Computed values

PET-OMat-S (machine-learned potential) run on polar orthorhombic ZrO2, biaxially strained by -1.2% in the (100) plane finished: volume = 11.4 Å³/atom; vs measured: unstrained ZrO2 (Pca21): volume 11.28 Å³/atom (diffraction)
HSE06@PBE run on trigonal Mo2S3Se (space group #156) finished: calculated band gap = 1.17 eV; vs measured: Mo2S3Se (alloy, P63/mmc): optical gap 1.79 eV (1 layer, photoluminescence)
PBEsol run on orthorhombic SnO2 (space group #60), in the unit cell of PbO2 finished: bulk modulus = 84 GPa; vs measured: unstrained SnO2 (Pbcn): bulk modulus 208 GPa (powder, X-ray diffraction in a diamond anvil cell)
PBE+D3(BJ) run on Cd3Zn3S5Se (space group Cm) (remark: doubtful: it includes the strain energy of another functional's geometry) finished: formation energy = -0.73 eV/atom
LAK run on orthorhombic CuTaS3 (space group #38), in the unit cell of NaTaS3 finished: density of states within about 0.2 eV of the Fermi level = 0.121 states/eV per atom
PET-MAD-S 1.6 (machine-learned potential) run on monoclinic PbSi5C2Ge4 (space group #6) finished: lowest optical phonon at the zone centre (negative if imaginary) = 31.52 cm⁻¹
PBE run on cubic Pb2FeH6 (space group #225) finished: shear modulus (Hill average) = 9.29 GPa, Young's modulus (Hill average) = 26.32 GPa, elastic constant C11 = 94.13 GPa, elastic constant C12 = 32.18 GPa, elastic constant C44 = 2.85 GPa
HSE06 run on monoclinic BiFeO3 (space group #12) (remark: not the ground state) finished: net magnetic moment = 0.87 μB/atom; vs measured: BiFeO3 (perovskite): saturation moment per atom 0.01 μB (in a saturating field, 5 K, weak ferromagnetism of canted antiferromagnet, epitaxial film, SQUID magnetometry)